Simulation summary

Crystal, Space group, Functional, Remark, Result, expt.
Cu2Si2Ti, "Immm, #71", DFT (r2SCAN), -, formation enthalpy -0.30 eV/atom, -
L21 AlAu2Sc, -, r²SCAN+rVV10, -, mass per unit volume 11.14 g cm⁻³; energy relative to competing phases 25 meV atom⁻¹; atomization energy per atom 4.62 eV/atom; D(EF) 0.44 per eV per atom, -
AsCl5Sr4, "Immm, #71", r²SCAN+rVV10, -, mass per unit volume 3.29 g cm⁻³; energy relative to competing phases 28 meV atom⁻¹; atomization energy per atom 4.27 eV/atom, -
Ga2O7Sc2Zn, "P6_3mc, #186", DFT (r2SCAN), -, formation enthalpy -2.74 eV/atom, -
cubic perovskite Br3CdCs, "Pm-3m, #221", r²SCAN+rVV10, -, cell volume per atom 33.2 Å³/atom, volume 30.28 Å³/atom (diffraction)
AlCu3Se4Tl2, "P4_2/mcm, #132", hybrid DFT (HSE06), -, calculated bandgap 1.36 eV, -
LaRhGe2, Cmcm, DFT (r2SCAN), -, total magnetic moment per atom 0.00 Bohr magnetons per atom, -
LaRh, "Cmcm, #63", r²SCAN+rVV10, -, mass per unit volume 8.66 g cm⁻³; atomization energy per atom 5.77 eV/atom; D(EF) 0.36 per eV per atom, -
CaSc2Se4, "Pnma, #62", hybrid DFT (HSE06), -, calculated direct gap Eg^dir 1.75 eV, -
"AlN: AlN with 1 Sc and 2 H added, and 1 Al removed, in charge state +2, structure ce5af5", -, PBEsol, -, energy difference ΔE with respect to the starting configuration 0.18 eV, -
BiClHgO2(0001), "R-3m, #166", "HSE06, with the vacuum from r²SCAN+rVV10", -, ionization potential from the HSE06 hybrid functional 8.48 eV; electron affinity χ of the lowest-energy surface calculated with HSE06 5.35 eV, -
"Pt(111), 170 °C, 1000 Pa", -, PBE, counted from water less hydrogen, ΔE_O 1.19 eV, -
AsPd5Tl, "P4/mmm, #123", DFT (r2SCAN), -, total magnetic moment per atom 0.00 Bohr magnetons per atom, -
"WSe2 with 30% WS2, doped with 10^20.7 cm⁻³ Nb, grown at 950 °C with anion share 0.9", -, r²SCAN, an upper limit, common logarithm of the compensating charge per cubic centimetre 12, -
ordered Mg0.5Zn0.5Cl2, "I-4, #82", DFT (r2SCAN), -, mass per unit volume 2.35 g cm⁻³; energy relative to competing phases 53 meV atom⁻¹; atomization energy per atom 3.11 eV/atom, -
Heusler CuRh2Sn, "Fm-3m, #225", DFT-PBEsol, -, mass per unit volume 11.21 g cm⁻³; D(EF) 0.40 per eV per atom, -